Simulation summary

When Te substituting for Se (site 6 of 6) in SnPSe3 (Pc) (8.33% Te) is calculated with HSE06 (remark: doubtful: the cells may differ in a second way, such as a distortion that only some of them made, so their differences needn't come from the stated change), the theoretical widest DOS gap near the Fermi level EF is 1.650 eV and the theoretical HOMO-LUMO energy gap ΔEHL is 1.650 eV. In the lab, undoped SnPSe3 (Pc) shows a band gap of 2.0 eV (77 K). We ran SCAN0 on the Se_Po defect in Rb3PoH (R-3m, no. 166) (site fraction 1/7) and found that its theoretical widest DOS gap near the Fermi level EF is 3.819 eV and its theoretical HOMO-LUMO energy gap ΔEHL is 3.819 eV.